Benchmark for Mn3SnC (Pm-3m)

Band gap. Calculations give 0.00 eV with DFT (PBEsol), 0.00 eV with vdW-DF2, 0.00 eV with PW91, 0.00 eV with RPBE, 0.00 eV with optB86b-vdW, 0.00 eV with r2SCAN meta-GGA, 0.00 eV with LAK, 0.00 eV with WC, 0.00 eV with DFT-LDA and 0.00 eV with DFT (PBE). Measurements give 0 eV (a metal, no gap).

Lattice constant a. Calculations give 3.842 Å with DFT (PBEsol), 4.146 Å with r2SCAN meta-GGA and 3.889 Å with DFT (PBE). Experiment gives 3.996 Å (cubic antiperovskite, 300 K, neutron powder diffraction).

Net moment. Calculations give 0.603 μB/atom with DFT (PBEsol), 0.63 μB/atom with DFT (PBE), 0 μB/atom with r2SCAN meta-GGA, 0.594 μB/atom with WC, 0.636 μB/atom with PW91, 0.598 μB/atom with RPBE, 0.613 μB/atom with vdW-DF2, 0.632 μB/atom with DFT-LDA, 1.76 μB/atom with LAK and 0.61 μB/atom with optB86b-vdW. Experiment gives 0.42 μB (saturation moment per atom, perovskite, ferromagnetic, per Mn atom) and 0.234 μB (saturation moment per atom, cubic antiperovskite, powder, 5 K, SQUID magnetization).